Simulation summary

[r2SCAN] SrRuO3 (space group Pnma), (100) plane strained biaxially by +2.4%, remaining dimensions unchanged: calculated band gap = 0.0 eV [measured: unstrained SrRuO3 (Pnma): band gap = 0 eV (a metal, no gap)]
[HSE06] SrTiO3 (space group P63/mmc), +3.6% biaxial strain in the (0001) plane: calculated band gap = 3.0 eV [measured: unstrained SrTiO3 (cubic perovskite, Pm-3m): band gap = 3.25 eV]
[PBEsol] β-Si3N4, [0001] axis strained by +2%, remaining dimensions unchanged: calculated band gap = 3.8 eV [measured: unstrained Si3N4 (amorphous): band gap = 5.0 eV (298 K)]
[PBE] RbCoPBr (space group Cc): largest spin moment on one atom = 1.510 μB
[rev-vdW-DF2] SnMgO2 (space group Pm), under 1.5 GPa pressure: density = 4.630 g/cm³, mean distance to the nearest neighbour = 2.050 Å, mean distance from the Mg site to its 3 nearest neighbours = 2.010 Å
[MACE-MPA-0 (machine-learned potential)] AlBAs2 (space group I212121): volume = 18 Å³ per atom
[vdW-DF-cx] MoVS4 (space group P-6m2): volume = 17 Å³ per atom
[GLLB-SC] BaAl2ZrO6 (space group P21/m), under 1.5 GPa pressure: calculated smallest direct gap = 5.391 eV
[PBE] Hf2TiS6, sheet, +1.5% biaxial strain in its plane: ionization potential = 6.6 eV
[PBE] ordered MgS0.4Se0.4Te0.2 (space group I-4m2): volume = 27 Å³ per atom
[GW (G0W0 from PBE)] AlBN2 (space group P-6m2): calculated band gap = 3.7 eV
[EAM (force field)] PtFeCo3Ni3 (space group P4mm), (001) in-plane biaxial strain of -1.5%: volume = 11 Å³ per atom